{"formula": "Cs2Ni2W3O12", "sg": "P213, no. 198", "case": "temperature: 300", "xc": "Boltzmann equation in r2SCAN+U", "mode-averaged phonon linewidth normalized by frequency at 300 K in r2SCAN with a Hubbard U correction [%]": 6.0, "relative coherence contribution to the lattice thermal conductivity at 300 K (r2SCAN+U) [%]": 61}
{"formula": "TiVO3", "sg": "R3c, no. 161", "xc": "HSE06, on the structure from r2SCAN+U, of the electrons alone, at long wavelengths", "index of refraction (n)": 3.076, "birefringence Δn": 0.063}
{"formula": "GeSe2", "sg": "Ibam, no. 72", "xc": "an independent-particle absorption spectrum (r2SCAN+D4, shifted to HSE06's gap)", "calculated offset of the absorption edge above Eg [eV]": 0.80, "optical anisotropy Δn (589 nm)": 0.348, "refractive index n (λ = 589 nm)": 2.60, "experimental value": "GeSe2 (phase not stated): refractive index = 2.65 (at 589 nm, least principal value)"}
{"formula": "ZrGeO4", "sg": "I41/amd, no. 141", "case": "temperature: 300", "xc": "Boltzmann equation in PET-MAD, on a structure that the potential relaxed and DFT didn't", "coherence fraction κC/κL at 300 K (MLIP, BTE) [%]": 3.03, "4ph share of the total scattering rate of heat-carrying phonons at 300 K (phonon BTE with an ML potential) [%]": 4.4, "phonon mean free path at which the normalized cumulative κL reaches 0.5 (BTE with an MLFF, T = 300 K) [nm]": 38.3, "MLIP lattice thermal conductivity in the a direction at 300 K from the phonon BTE [W/mK]": 14.27, "κL along b at 300 K (BTE, MLIP) [W/mK]": 14.27, "MLIP-based BTE lattice thermal conductivity along c at 300 K [W/mK]": 19.80}
{"formula": "Na9Sr(CN2)5(N3)", "sg": "P4/mmm", "xc": "r²SCAN", "total magnetic moment per atom [μ_B/atom]": 0.00}
{"formula": "Eu3Ta2O8 (1 0 0) surface", "sg": "I41/a, no. 88", "xc": "r²SCAN", "remark": "may be polar", "surface formation energy [J m⁻²]": 0.95}
{"formula": "NiO2", "sg": "C2/m, no. 12", "xc": "r2SCAN+U+rVV10, without spin-orbit coupling, at 300 K", "conduction-band density of states effective mass [mₑ]": 3.08, "hole density-of-states effective mass [mₑ]": 8.28}
{"formula": "AlSi3C3N", "sg": "R3m, no. 160", "xc": "HSE06", "remark": "or more", "largest eigenvalue of the HSE06 hole effective mass tensor [mₑ]": 50}
{"formula": "CsCl-type NiIn (2 1 1) surface", "case": "NM calculation", "xc": "r²SCAN", "workfunction [eV]": 4.48}
{"formula": "Pt2IrTeSe5", "sg": "Cm, no. 8", "xc": "r²SCAN", "density [g/cm³]": 9.41, "ΔE vs. competing phases [meV/atom]": 19, "cohesive energy [eV/atom]": 4.13, "density of states at the Fermi level [per eV per atom]": 0.20}
{"formula": "Mg2CuGa4 (1 0 3) surface", "sg": "P4/mmm, no. 123", "xc": "r²SCAN", "workfunction [eV]": 4.02}
{"formula": "rhombohedral Sb2Se3", "xc": "HSE06 with spin-orbit coupling", "energy gap Eg from HSE06 with spin-orbit interaction [eV]": 0.00, "signed inversion gap at the HSE06 level (positive if normal, negative if inverted) [eV]": -0.02, "HSE06 topologically non-trivial gap [eV]": 0.00}
{"formula": "CsClF2", "sg": "R-3m, no. 166", "xc": "r²SCAN", "modulus of rigidity [GPa]": 11, "Young's modulus E [GPa]": 28}
{"formula": "CaFeC", "sg": "P42/nnm, no. 134", "xc": "r²SCAN", "calculated electronic band gap [eV]": 0.00}
{"formula": "Ca3WN3", "sg": "Cmcm, no. 63", "xc": "r2SCAN, from the Fermi surface", "average plasma frequency ωp [eV]": 1.76}
{"formula": "RuOsIr4Zn2Ga4Ge4", "sg": "Pnn2", "case": "temperature: 300", "xc": "HSE06", "remark": "k-mesh untested", "average isotopically pure lattice thermal conductivity at 300 K (BTE, HSE06) [W/mK]": 1.67}
{"formula": "Nd3Ni2Ta3O14", "sg": "C2, no. 5", "xc": "r2SCAN+U", "remark": "4f levels left out", "calculated electronic band gap [eV]": 2.90}
{"formula": "Ga4SnO8", "sg": "C2/m", "xc": "DD-r2SCANH with spin-orbit coupling", "calculated electronic band gap [eV]": 5.45}
{"formula": "RuSi2", "sg": "Cmce, no. 64", "xc": "a thermal average over PBEsol's bands (fitted to HSE06's)", "conductivity effective mass of holes from the HSE06 band structure [mₑ]": 0.203}
{"formula": "tetragonal PbTiO3", "sg": "P4mm, no. 99", "case": "temperature: 300", "xc": "Boltzmann equation in the hybrid HSE06", "mean phonon thermal conductivity at 300 K from Boltzmann transport with the HSE06 hybrid functional [W/mK]": 5.20, "min. principal κL (300 K, BTE, HSE06) [W/mK]": 3.35, "ratio of largest to smallest principal lattice thermal conductivity at 300 K from the phonon Boltzmann equation at the HSE06 level": 1.82, "HSE06-BTE average phonon linewidth normalized by frequency at 300 K [%]": 3.74, "κC/(κP + κC) at 300 K (phonon BTE, HSE06) [%]": 6.99, "experimental value": "thermal conductivity = 2 W/(m K) (single crystal)"}
{"formula": "HfS", "sg": "P63/mmc, no. 194", "xc": "r²SCAN", "total magnetic moment per atom [μ_B/atom]": 0.00}
{"formula": "Tm3Ni2TaO9", "sg": "P21/c, no. 14", "xc": "r2SCAN+U", "bulk modulus [GPa]": 185}
{"formula": "LaCu4P3", "sg": "P4/nmm, no. 129", "xc": "r²SCAN", "density [g/cm³]": 6.56, "ΔE vs. competing phases [meV/atom]": 11, "cohesive energy [eV/atom]": 4.27, "density of states at the Fermi level [per eV per atom]": 0.14}
{"formula": "Cs2Zn3Se4", "sg": "Ibam, no. 72", "xc": "a calculation of effective masses (r2SCAN on HSE06's structure, without spin-orbit coupling)", "VB1–VB2 splitting at the VBM [eV]": 0.02}
{"formula": "LiAuZn2 (2 2 1) surface", "sg": "Fm-3m, no. 225", "xc": "r²SCAN", "surface formation energy [J m⁻²]": 1.04}
{"formula": "Sc2TeO6", "sg": "P42/mnm, no. 136", "case": "temperature: 300", "xc": "r²SCAN", "κL along the highest-κ direction at 300 K (r2SCAN, BTE) [W/mK]": 19.06, "average lattice thermal conductivity κL at 300 K without isotope scattering (Boltzmann transport equation, r2SCAN) [W/mK]": 18.75, "τ_4ph⁻¹/τ_tot⁻¹ for heat-carrying modes (r2SCAN-BTE, T = 300 K) [%]": 3.0, "phonon mean free path at 50% cumulative lattice thermal conductivity at 300 K (BTE, r2SCAN) [nm]": 70.8, "a-axis lattice thermal conductivity at 300 K (r2SCAN, phonon BTE) [W/mK]": 18.23, "r2SCAN lattice thermal conductivity κL in the b direction at 300 K from the phonon Boltzmann equation [W/mK]": 18.23}
{"formula": "WO3", "sg": "I41md, no. 109", "xc": "r2SCAN+U", "optical permittivity ε_opt": 4.27, "lowest optical phonon frequency [1/cm]": -29, "maximum zone-center phonon frequency with LO-TO splitting [1/cm]": 1004, "greatest of the three principal refractive indices": 2.10, "largest principal Born effective charge of W [e]": 12.29, "experimental value": "WO3 (P21/c): electronic permittivity = 5 (300 K)"}
{"formula": "Li3Hf4Ni4In3Sn", "sg": "R3m, no. 160", "xc": "HSE06", "atomic volume [Å^3/atom]": 16.1}
{"formula": "α-MoO3", "xc": "r2SCAN+rVV10", "heat of formation [eV/atom]": -2.07, "experimental value": "formation enthalpy = -745.3 kJ/mol (298 K, Kubaschewski thermochemical tables)"}
{"formula": "Ni17O24", "sg": "P2/m, no. 10", "xc": "r2SCAN+U", "total magnetic moment per atom [μ_B/atom]": 0.00}
{"formula": "ThCoSi", "sg": "P63/mmc", "xc": "r²SCAN", "density [g/cm³]": 9.17, "ΔE vs. competing phases [meV/atom]": 62, "cohesive energy [eV/atom]": 5.72, "density of states at the Fermi level [per eV per atom]": 0.75}
{"formula": "BaIn4Te7", "sg": "P4/mbm, no. 127", "xc": "an independent-particle absorption spectrum (r2SCAN+rVV10, shifted to HSE06's gap)", "remark": "by direct transitions alone, 0.69 eV above the indirect gap", "E(α = 1 μm⁻¹) [eV]": 1.18}